compound  space group  case  method  remark  result  expt.
trigonal AlCu2InO4  P-3m1  -  SevenNet-l3i5+D3(BJ) (machine-learned potential)  -  ΔEf -1.53 eV per atom  -
cubic AsBr6Cs2Rb  Fm-3m  +1.5% (001) biaxial strain, out-of-plane dimension fixed  DFT-r2SCAN  -  directional harmonic mean hole mass ⟨1/mh*⟩⁻¹ 1.270 mₑ; strain energy per atom 1.988 meV/atom; average in-plane stress (σxx + σyy)/2 (tensile > 0) 0.566 GPa  -
rhombohedral Al3Pd4Sn  R3  -  PET-MAD-S 1.6 (machine-learned potential)  -  V/N 15.4 Å³ per atom  -
tetragonal CoMo2  I4/mcm  -  SevenNet-0 (machine-learned potential)  -  frequency of the lowest Γ-point optical mode (negative values denote imaginary frequencies) 89.19 cm⁻¹  -
hexagonal ordered W0.5Mo0.5Ru3  P-6m2  -  PET-OMAD-S (machine-learned potential)  without LO-TO splitting  maximum zone-center phonon frequency (no LO-TO splitting) 255 cm⁻¹  -
orthorhombic In2O3 (indium(III) oxide)  Fdd2  -  r2SCAN+D3(BJ)-ATM  -  V/N 12.1 Å³ per atom  In2O3 (R-3c): volume = 12.61 Å³/atom (diffraction)
rhombohedral BiSb (bismuth antimonide)  R3m  +4.5% (11-20) biaxial strain  DFT-r2SCAN  -  V/N 36.4 Å³ per atom  -
VPtSi  F-43m  -  DFT-r2SCAN  -  V/N 16.2 Å³ per atom  -
Na3MoF6  Fm-3m  at 15 GPa  HSE06@PBE  -  calculated VBM–CBM gap 2.45 eV  -
orthorhombic Cd2MgSe4Zn  Amm2  [100] axis strained uniaxially by -1.2%  DFT-PBEsol  doubtful  ⟨ε∞⟩ 6.972; polarization-averaged long-wavelength refractive index 2.640  -
PtNiGeSi  P21  -1.5% uniaxial strain along [100]  PET-OMat-S (machine-learned potential)  -  V/N 14.4 Å³ per atom  -
rhombohedral Be2S4SeZn3  R3m  [11-20] axis strained uniaxially by +2.4%  PBE0  -  calculated minimum direct band gap 4.613 eV  -
trigonal MoSSe3V  P3m1  in the unit cell of WMoSSe3  DFT-r2SCAN  -  calculated VBM–CBM gap 0.22 eV  -
trigonal ordered Si0.5Ge0.5  P3m1  +1.6% (0001) biaxial strain, out-of-plane dimension fixed  DFT-PBE  -  frequency of the lowest Γ-point optical mode (negative values denote imaginary frequencies) 55.78 cm⁻¹  -
tetragonal CoGa5Y  P4/mmm  +4.5% (001) biaxial strain, out-of-plane dimension fixed  DFT-PBE  -  avg. NN distance rNN 2.703 Å; shortest Co–X distance (X in the first shell) 2.556 Å; longest Co–X distance (X = first-shell neighbor) 2.556 Å  -
Ge2SbScSe5  -  ultrathin sheet, biaxial in-plane strain ε = -1%  DFT-HSE06  doubtful  VBM depth below vacuum 4.75 eV  -
tetragonal N2NbTi  P4/mmm  +1.5% (001) biaxial strain, out-of-plane dimension fixed  DFT-PBEsol  -  density of states within about 0.2 eV of the Fermi energy 0.481 states/eV per atom; ⟨vF⟩ 7.610 10⁵ m/s; strain energy per atom 10.44 meV/atom; average in-plane stress (σxx + σyy)/2 (tensile > 0) 11.05 GPa  -
tetragonal Cd2Cl7K3  I4/mmm  -0.75% (100) biaxial strain  DFT-PBE  -  V/N 29.9 Å³ per atom  -
cubic ScAs (scandium arsenide)  F-43m  -  DFT-PBE  doubtful: it includes the strain energy of another functional's geometry  ΔEf -0.87 eV per atom  ScAs (NaCl type, Fm-3m): formation enthalpy = -272.7 kJ/mol (298 K)
CrSBr (chromium sulfur bromide)  -  ultrathin sheet, in-plane uniaxial ε = +2.4%, ⊥ shortest lattice translation, other dimensions kept constant  MS2  -  net spin moment 1.00 μB/atom  -
tetragonal LaOPZn  P4/nmm  -  DFT-PBE  -  V/N 18.3 Å³ per atom  -
hexagonal LiB (lithium monoboride)  P6_3/mmc  -  DFT-PBE  -  V/N 10.8 Å³ per atom  -
GeSiO4  P21212  -  DFT-PBEsol  -  ε(0) 12.5  -
Ba4Zr2SnPbO12  I4/mmm  +3.38% shear strain between [110] and [001]  DFT-r2SCAN  -  calculated minimum direct band gap 1.822 eV  -
tetragonal Al2Co2CuIr  P-4m2  -  DFT-PBE  -  density of states within about 0.4 eV of the Fermi energy 0.947 states/eV per atom; spin polarization near the Fermi level -58.36 %; maximum local spin moment 1.659 μB  -
hexagonal sodium bismuthide  P6_3/mmc  -  DFT-r2SCAN  -  V/N 30.6 Å³ per atom  -
trigonal MgNi2O3  P-3m1  -2% (0001) biaxial strain  PET-OMat-S (machine-learned potential)  without LO-TO splitting  maximum zone-center phonon frequency (no LO-TO splitting) 592 cm⁻¹  -
TeO2  P42/mnm  -  MACE-MPA-0 (machine-learned potential)  without LO-TO splitting  maximum zone-center phonon frequency (no LO-TO splitting) 503 cm⁻¹  TeO2 (P43212): highest zone-centre phonon = 786 cm⁻¹ (single crystal, 85 K, Raman scattering)
2H-silicon carbide  -  -  rev-vdW-DF2  doubtful: it includes the strain energy of another functional's geometry  energy per atom referenced to the R3m structure 4.76 meV/atom  -
Al2PN  P-4m2  at 2 GPa  DFT-PBE  -  total density of states (TDOS) at EF 0.093 states/eV per atom  -
wurtzite InN  P63mc  -  PBE+D3(BJ)  -  V/N 15.8 Å³ per atom  volume = 15.39 Å³/atom (diffraction)
laffittite (AgAsHgS3)  -  +1% (001) biaxial strain  PET-OMat-S (machine-learned potential)  -  V/N 23.9 Å³ per atom  unstrained AgAsHgS3 (Cc): volume = 21.86 Å³/atom (diffraction)